Simulation summary

formula, symmetry, system, observed, theory, remark, result
(C16H17ONSe)(C16H17O2N), "P1, no. 1", -, -, G0W0 from r²SCAN (with r²SCAN's spin-orbit coupling added), -, calculated least direct gap by G0W0 with spin-orbit coupling 4.68 eV; calculated excess of the least direct gap over the band gap by G0W0 with spin-orbit coupling 0.00 eV
CsCu6O8, "C2/m, no. 12", -, -, DFT (r2SCAN), the magnetic order is undecided, net moment 0.07 μB/atom
TlScS2, "R-3m, no. 166", -, -, DFT (r2SCAN), -, energy of formation -1.59 eV/atom
BaPbHf2O6, "Fm-3m, no. 225", -, -, DFT (r2SCAN), -, shear modulus 103 GPa; Young's modulus 260 GPa
Ti5Ta3Al2B8C2, "P6_3/mmc, no. 194", -, -, DFT (r2SCAN), -, energy of formation -0.92 eV/atom
manganomanganic oxide, "I4_1/amd, no. 141", "ion: H, by: interstitial, directions: 3", -, "a search for hops corrected in HSE06 (with a learned potential, which alone relaxed some or all structures)", -, "migration barrier for interstitial H in all three directions, by HSE06 0.37 eV"
scheelite-type CaZnF4, -, "ion: Mn2+, site: Ca", -, "a hybrid's calculation of manganese's light (HSE06 ΔSCF on r²SCAN+U's structure, scaled to measurement)", -, energy of Mn²⁺'s emission 2.59 eV
ThGe, "Fm-3m, no. 225", -, -, DFT (r2SCAN), -, mean energy of a set of vacancies 3.58 eV
Pb6Y2HfSn2Te13, "P-1, no. 2", -, -, hybrid DFT (HSE06), -, calculated least direct gap 1.50 eV
Bi2NiO6, P-31m, -, -, r²SCAN+U, -, bulk modulus 127 GPa
Na3Sr2LuW4Re2O24, I-4, ion: Mn2+, -, "r²SCAN+U, scaled to measurement", -, energy of Mn²⁺'s emission from r2SCAN+U 2.13 eV
K2CeO3, C2/m, -, -, hybrid DFT (HSE06), -, calculated band gap 4.20 eV
SrCa(O2)(OH)2, P2/m, -, -, hybrid DFT (HSE06), -, calculated least direct gap 4.80 eV; calculated band gap with spin-orbit coupling 4.79 eV
Na2CaHfTe4, "P2/m, no. 10", -, -, "the study of doping limits (r²SCAN, against HSE06's band edges)", -, p-type doping limit above the valence-band top 0.15 eV; n-type doping limit below the conduction-band bottom -0.17 eV
ZnMnSnO4(001) surface, "P4_122, no. 91", -, -, "learned potential, on a structure that it relaxed and DFT didn't", -, "adsorption energy of NH3 by a learned potential, on a structure that it relaxed and DFT didn't -1.39 eV"
TaNb2B4, Immm, (101) surface, -, DFT (r2SCAN), -, surface energy 2.90 J/m2
SrCaSiO4, P21/c, -, -, "PBEsol, at the ground state's structure", -, estimated depth of Ce³⁺'s 5d level below the conduction band 0.71 eV
Zr5N6, "C2/m, no. 12", -, -, DFT (r2SCAN), -, energy of formation -1.79 eV/atom
Sm2BiSb, P63/mmc, (20-21) surface, -, DFT (r2SCAN), -, surface energy 0.85 J/m2
aluminium orthophosphate-31, "R-3, no. 148", -, -, hybrid DFT (HSE06), -, net moment 0.00 μB/atom
CsYO2, R-3m, (10-17) surface, -, r²SCAN+rVV10, -, surface energy 0.62 J/m2
BeAu2O4, "P4/nmm, no. 129", -, -, DD-r²SCANH with spin-orbit coupling, -, calculated band gap 3.21 eV
Mg3GeTe, "R-3m, no. 166", -, -, "an optimally tuned hybrid (PBE-based, with a spin-orbit correction)", -, "calculated excess of the least direct gap over the band gap, by the optimally tuned hybrid 0.72 eV"
AgAu2Sc6Ga3O15, Cmc21, -, -, hybrid DFT (HSE06), -, calculated band gap with spin-orbit coupling 2.99 eV
W4SiB4, Immm, -, -, DFT (r2SCAN), -, volume 10.5 Å³/atom
Hf8TlIn2PbB6N2, P3m1, -, -, DFT (r2SCAN), -, shear modulus 97 GPa; Young's modulus 233 GPa
CuZn3Zr4N8, "Cm, no. 8", -, -, DFT (r2SCAN), -, shear modulus 76 GPa; Young's modulus 200 GPa
Ti3W4C7, P63/mmc, -, -, DFT (r2SCAN), -, density 11.26 g/cm³; energy above competing phases 3 meV/atom; cohesive energy 7.63 eV/atom; states at Fermi level 0.11 per eV per atom
chalcopyrite CuGaTe2, I-42d, -, "band gap = 1.23 eV (chalcopyrite), density = 5.99 g/cm³ (chalcopyrite)", hybrid DFT (HSE06), -, calculated least direct gap 1.33 eV; calculated band gap with spin-orbit coupling 1.09 eV; density 5.83 g/cm³; energy above competing phases -73 meV/atom
Ba3NiScGeO4, P4/nmm, -, -, r²SCAN+rVV10, -, bulk modulus 86 GPa
Ti2WOs3, P-3m1, -, -, DFT (r2SCAN), -, shear modulus 118 GPa; Young's modulus 311 GPa
Ti2Ga5Ge, "P-4m2, no. 115", -, -, DFT-PBEsol, -, volume 15.2 Å³/atom